First-principles data

PBE0 predicts that 2H-silver aluminate (shear strain of +3.38% between the [11-20] and [0001] directions) has a calculated E_gap of 3.62 eV. Measurements on unstrained AgAlO2 (Pna21) find a band gap of 2.95 eV (powder).
HISS predicts that TaNbV2O10 [Amm2] has a calculated E_gap of 3.73 eV.
DD-PBE0 gives BaSrMgTe3 [Cmcm] (on the lattice of BaCaMgTe3) a calculated E_gap of 2.41 eV.
LDA (VWN) gives InGaAl2N4 (indium gallium aluminum nitride) [R-3m] (biaxially strained by +1% in the (0001) plane) a calculated E_gap of 1.78 eV.
optB88-vdW gives PbSi2CGe2 [Imm2] a calculated E_gap of 0.00 eV.
M06-SX predicts that AuRhS2 (gold rhodium sulfide) [R-3m] has a calculated E_gap of 2.02 eV.
DFT-HSE06 gives anatase titanium dioxide a calculated E_gap of 3.70 eV. In experiments on TiO2 (I41/amd), the band gap is 3.28 eV (anatase, commercial powder, 9 m2/g).
DFT-r2SCAN gives ilmenite cadmium metastannate [R-3] (biaxially strained by -1.2% in the (10-10) plane) a calculated E_gap of 1.83 eV. In experiments on unstrained CdSnO3 (ilmenite, R-3), the band gap is 3.07 eV.
MS1 gives NaTl3Br4 (sodium thallium bromide) [Cmmm] a calculated E_gap of 2.50 eV.
DFT-r2SCAN gives Sn4GePb3 [Pmm2] a calculated E_gap of 0.00 eV.
DSH predicts that Na2SrSnI6 [R3] has a calculated E_gap of 4.59 eV.
DFT-HSE06 gives CdAlAsSe [R3m] (on the lattice of ZnAlAsSe) a calculated E_gap of 2.67 eV.
HSE06+D3(BJ) gives indium monosulfide (InS) [R3m] a calculated E_gap of 1.70 eV. In experiments on InS (Pnnm), the band gap is 1.9 eV (single crystal, 300 K, optical measurements).
WC gives ZrHfZn4 intermetallic [F-43m] (at the lattice parameters of ZrTiZn4) a calculated E_gap of 0.00 eV.
DFT-HSE06 predicts that SrGa4O7 (strontium gallium oxide) [C2/c] (+1.5% [010] uniaxial strain) has a calculated E_gap of 4.32 eV.
DFT-r2SCAN gives ZrHf2SSe5 [Cm] (biaxially strained by -1% in the (001) plane) a calculated E_gap of 0.68 eV.
TPSSh gives Cd3Hg2S4Se [R3m] (at the lattice parameters of Hg2Zn3S4Se) a calculated E_gap of 0.76 eV.
AM05+U predicts that Mn2As3P5 [P1] has a calculated E_gap of 0.54 eV.
PBEsol+D3(BJ) gives MgCdO2 (magnesium cadmium oxide) [R-3m] a calculated E_gap of 1.46 eV.
DFT-HSE06 gives Ca2VO3 (calcium vanadium oxide) [C2/m] a calculated E_gap of 2.90 eV.
DFT-HSE06 gives BaPb3S4 (barium lead sulfide) [Cmmm] (+0.8% [010] uniaxial strain) a calculated E_gap of 1.40 eV.
DFT-PBEsol gives ZrVP (zirconium vanadium phosphide) [I4/mmm] a calculated E_gap of 0.00 eV.
optB88-vdW gives Y7InO12 (yttrium indium oxide) [Pm] a calculated E_gap of 2.50 eV.
HSEsol gives YPt3P (yttrium platinum phosphide) [P4mm] (-3% equibiaxial strain in (001), other strain components zero) a calculated E_gap of 0.00 eV.
HISS predicts that MgCd2Pd3Zn2 intermetallic [Immm] has a calculated E_gap of 0.00 eV.
PBE0 predicts that YAgTeSe [Cmm2] has a calculated E_gap of 2.08 eV.
DFT-r2SCAN predicts that WMo2Al [Ama2] has a calculated E_gap of 0.00 eV.
DFT-r2SCAN gives Al3GaN4 (aluminum gallium nitride) [P63mc] a calculated E_gap of 4.15 eV. Experiment gives Al0.75Ga0.25N (alloy, wurtzite, P63mc) a band gap of 5.25 eV (film, 300 K, deep-UV photoluminescence).
HISS gives zirconium molybdate (ZrMo2O8) [C2/c] (-2% [100] uniaxial strain) a calculated E_gap of 5.06 eV.
HSE12s+SOC gives InAl3 intermetallic [C2/m] a calculated E_gap of 0.00 eV.
WC gives Ta2Se3 (tantalum selenide) [P21/m] (biaxially strained by -3% in the (010) plane) a calculated E_gap of 0.00 eV.
DFT-HSE06 predicts that VPtGe (vanadium platinum germanide) [P21/m] (biaxially strained by +3% in the (100) plane) has a calculated E_gap of 0.00 eV.